Simulation summary

* rhombohedral La2GaNiO6 [R-3]: DFT-PBEsol N(E) within ~0.2 eV of EF 0.204 states/eV per atom, spin polarisation near the Fermi level 89.75 %, maximum site-projected spin moment 0.745 Bohr magnetons
* monoclinic Nb2Mo5 [C2/m], (001)-plane biaxial strain: +1.5%: hybrid DFT (HSE06) N(E) within ~0.2 eV of EF 0.421 states/eV per atom, strain energy per atom 10.32 meV/atom, average in-plane stress (tensile positive) 6.716 GPa
* CoNi3GeSi3 [Pm]: DFT-PBEsol N(E) within ~0.2 eV of EF 0.273 states/eV per atom
* rhombohedral Ti2RuCoSb2 [R3m]: MS2 N(E) within ~0.2 eV of EF 0.885 states/eV per atom
* MoGaOF2 [P4/mmm]: vdW-DF-cx N(E) within ~0.2 eV of EF 0.586 states/eV per atom
* orthorhombic Ca2SmIr [Cmcm]: r2SCAN+SOC N(E) within ~0.2 eV of EF 1.160 states/eV per atom, maximum site-projected spin moment 5.358 Bohr magnetons, largest single-atom μ_orb (magnitude) 0.631 Bohr magnetons
* tetragonal Cu7Pb [I4/mmm]: WC N(E) within ~0.2 eV of EF 0.312 states/eV per atom
* orthorhombic In3As2Sb [Immm], (001)-plane biaxial strain: +1%: DFT-PBEsol N(E) within ~0.2 eV of EF 0.554 states/eV per atom, strain energy per atom 1.220 meV/atom, average in-plane stress (tensile positive) 0.790 GPa
* orthorhombic RbNbH6 [Pmmm], under 2.5 GPa pressure: r2SCAN+D3(BJ) N(E) within ~0.2 eV of EF 0.302 states/eV per atom
* Mo3CrAl2C2 [P3m1]: DFT-PBEsol N(E) within ~0.2 eV of EF 0.647 states/eV per atom
* Sc4Sb3Se [Cmmm]: DFT (r2SCAN) N(E) within ~0.2 eV of EF 0.297 states/eV per atom
* Co2Pt2PdNi [P4mm], -0.75% biaxial strain in the (001) plane: DFT (LDA) N(E) within ~0.2 eV of EF 1.146 states/eV per atom, spin polarisation near the Fermi level -51.98 %, maximum site-projected spin moment 1.846 Bohr magnetons
* tetragonal TiNi4In3 [I4/mmm], fixed TiRh4In3 cell: r2SCAN-L N(E) within ~0.2 eV of EF 0.591 states/eV per atom
* monoclinic Ir3Si4 [C2/m]: DFT (r2SCAN) N(E) within ~0.2 eV of EF 0.359 states/eV per atom
* Mn2Pb [P-62m]: SCAN+rVV10 N(E) within ~0.2 eV of EF 0.655 states/eV per atom, spin polarisation near the Fermi level -45.78 %, maximum site-projected spin moment 3.756 Bohr magnetons
* cubic ZrIrCo4 [F-43m], under uniaxial strain of +1.5% in the [001] direction, other dimensions fixed: OFR2 N(E) within ~0.2 eV of EF 1.149 states/eV per atom, spin polarisation near the Fermi level -60.32 %, maximum site-projected spin moment 1.551 Bohr magnetons
* tetragonal Ta3Ag2 [I4/mmm], fixed Ta3Cu2 cell: r2SCAN+rVV10 N(E) within ~0.2 eV of EF 0.506 states/eV per atom
* Cr4Al3 [I4/mmm], -1.6% biaxial strain in the (001) plane: TASK (remark: doubtful) N(E) within ~0.2 eV of EF 0.316 states/eV per atom, spin polarisation near the Fermi level 32.21 %, maximum site-projected spin moment 3.045 Bohr magnetons
* tetragonal Ba2SrInO [P4/mmm]: HSEsol N(E) within ~0.2 eV of EF 0.525 states/eV per atom, GH 22.41 GPa, Young's modulus (Voigt–Reuss–Hill average) 56.10 GPa, elastic modulus C11 61.70 GPa, elastic modulus C12 12.54 GPa, elastic modulus C13 32.68 GPa
* tetragonal MgPtGa [I4mm]: DFT-PBEsol N(E) within ~0.2 eV of EF 0.272 states/eV per atom, average Fermi velocity 8.410 10⁵ m/s, GH 38.69 GPa, Young's modulus (Voigt–Reuss–Hill average) 104.2 GPa, elastic modulus C11 144.4 GPa, elastic modulus C12 131.7 GPa
* triclinic Cu2CdPbSeS3 [P1]: DFT-PBEsol N(E) within ~0.2 eV of EF 0.335 states/eV per atom
* Ni2AgCuIn2 [P-6m2]: r2SCAN+rVV10 N(E) within ~0.2 eV of EF 0.463 states/eV per atom
* cubic Mg2Sc6O [Fm-3m]: DFT (LDA) N(E) within ~0.2 eV of EF 1.153 states/eV per atom
* A15 Ta3Au, under uniaxial strain of +2.4% in the [110] direction: DFT (LDA) N(E) within ~0.2 eV of EF 1.452 states/eV per atom
* TaMoSi3C5 [P3m1]: hybrid DFT (HSE06) N(E) within ~0.2 eV of EF 0.187 states/eV per atom
* hexagonal Re2MoTe6 [P-6m2]: optPBE-vdW N(E) within ~0.2 eV of EF 0.687 states/eV per atom
* rhombohedral Ni2Se3 [R-3], (0001)-plane biaxial strain: -1.5%, cell clamped out of plane: rMS-RPBEl N(E) within ~0.2 eV of EF 0.586 states/eV per atom
* tetragonal FeCo4In5 [P4/mmm]: OFR2 N(E) within ~0.2 eV of EF 0.680 states/eV per atom, spin polarisation near the Fermi level -18.53 %, maximum site-projected spin moment 2.600 Bohr magnetons
* tetragonal Sn6Si3C [I-4m2], under 4 GPa pressure: SG4 N(E) within ~0.2 eV of EF 0.207 states/eV per atom
* tetragonal TiNi4Si5 [P4/mmm]: mBEEF N(E) within ~0.2 eV of EF 0.343 states/eV per atom
* tetragonal Zr2Cu: DFT-PBEsol N(E) within ~0.2 eV of EF 0.609 states/eV per atom, average Fermi velocity 4.062 10⁵ m/s
* L10-ordered FeAu: rSCAN N(E) within ~0.2 eV of EF 0.564 states/eV per atom, spin polarisation near the Fermi level -56.44 %, maximum site-projected spin moment 3.112 Bohr magnetons [observed: FeAu (P4/mmm): ordered moment 2.5 μB (film, for Fe)]